According to PBEsol, SnGe2Te3 (space group P3m1, no. 156) has an elastic constant C33 of 53.03 GPa, an elastic constant C44 of 42.32 GPa, a Poisson's ratio (Hill average) of 0.203, a longitudinal speed of sound in a polycrystal of 3.599 km/s, a transverse speed of sound in a polycrystal of 2.197 km/s and an elastic Debye temperature of 238.8 K.
According to r2SCAN, YAgSi (space group P-62m) has an elastic constant C33 of 169.3 GPa, an elastic constant C44 of 71.30 GPa, a Poisson's ratio (Hill average) of 0.239, a longitudinal speed of sound in a polycrystal of 5.280 km/s, a transverse speed of sound in a polycrystal of 3.090 km/s and an elastic Debye temperature of 375.9 K.
According to PBE, AlBN2 (space group P3m1) has an elastic constant C33 of 656.2 GPa, an elastic constant C44 of 116.0 GPa, a Poisson's ratio (Hill average) of 0.255, a Vickers hardness (empirical estimate) of 21.56 GPa, a longitudinal speed of sound in a polycrystal of 11.50 km/s and a transverse speed of sound in a polycrystal of 6.594 km/s.
According to vdW-DF2, MgHgSe2 (space group P3m1, no. 156) has an elastic constant C33 of 67.25 GPa and an elastic constant C44 of 10.10 GPa.
According to PBE, ScIn2GaO6 (space group R3, no. 146) has an elastic constant C33 of 229.1 GPa, an elastic constant C44 of 61.72 GPa, a Poisson's ratio (Hill average) of 0.323, a longitudinal speed of sound in a polycrystal of 6.461 km/s, a transverse speed of sound in a polycrystal of 3.301 km/s and an elastic Debye temperature of 479.7 K.
At the r²SCAN+rVV10 level, WZrS2Te2 (space group P-6m2, no. 187) shows an elastic constant C33 of 48.09 GPa and an elastic constant C44 of 14.48 GPa.
At the rVV10 level, SbNbS4 (space group P-6m2, no. 187) shows an elastic constant C33 of 45.29 GPa and an elastic constant C44 of 3.12 GPa.
At the PBEsol level, NaMgBi (space group P4/nmm) shows an elastic constant C33 of 46.22 GPa, an elastic constant C44 of 10.75 GPa, a Poisson's ratio (Hill average) of 0.270, a longitudinal speed of sound in a polycrystal of 2.995 km/s, a transverse speed of sound in a polycrystal of 1.682 km/s and an elastic Debye temperature of 182.4 K.
According to PBE, rutile-type zirconium(IV) oxide has an elastic constant C33 of 435.3 GPa and an elastic constant C44 of 92.45 GPa.
At the PBE level, wurtzite zinc telluride (space group P63mc, no. 186) shows an elastic constant C33 of 86.91 GPa, an elastic constant C44 of 18.20 GPa, a Poisson's ratio (Hill average) of 0.308, a longitudinal speed of sound in a polycrystal of 3.718 km/s, a transverse speed of sound in a polycrystal of 1.958 km/s and an elastic Debye temperature of 209.0 K. As measured, ZnTe (F-43m) has a Poisson's ratio of 0.31, a longitudinal speed of sound of 3.8 km/s (298 K) and a Debye temperature of 223 K.
According to PBE, MoTa2 (space group P-3m1) has an elastic constant C33 of 268.6 GPa, an elastic constant C44 of 77.77 GPa, a Poisson's ratio (Hill average) of 0.370, a longitudinal speed of sound in a polycrystal of 4.545 km/s, a transverse speed of sound in a polycrystal of 2.063 km/s and an elastic Debye temperature of 267.4 K.
At the LDA level, Ge2SSe3 (space group P3m1, no. 156) shows an elastic constant C33 of 31.29 GPa and an elastic constant C44 of 10.38 GPa.
At the PBE level, Sc2PI3 (space group P4/mmm, no. 123) shows an elastic constant C33 of 124.8 GPa, an elastic constant C44 of 16.04 GPa, a Poisson's ratio (Hill average) of 0.251, a longitudinal speed of sound in a polycrystal of 4.211 km/s, a transverse speed of sound in a polycrystal of 2.428 km/s and an elastic Debye temperature of 257.4 K.
According to PBE, D023 zirconium trialuminide has an elastic constant C33 of 203.5 GPa, an elastic constant C44 of 83.09 GPa, a Poisson's ratio (Hill average) of 0.179, a longitudinal speed of sound in a polycrystal of 7.253 km/s, a transverse speed of sound in a polycrystal of 4.536 km/s and an elastic Debye temperature of 573.4 K. In experiments on ZrAl3 (I4/mmm), the C33 is 208.3 GPa (295 K), the C44 is 87.2 GPa (295 K), the Poisson's ratio is 0.19 (single crystal) and the Debye temperature is 577 K (single crystal, 295 K, from elastic constants, ultrasonic velocities).
According to PBEsol, InAlP2 (space group P-4m2) has an elastic constant C33 of 107.3 GPa and an elastic constant C44 of 49.60 GPa.
At the PBE+D3 level, AlBNAs (space group P-6m2, no. 187) shows an elastic constant C33 of 26.43 GPa, an elastic constant C44 of 8.00 GPa and a Poisson's ratio (Hill average) of 0.249.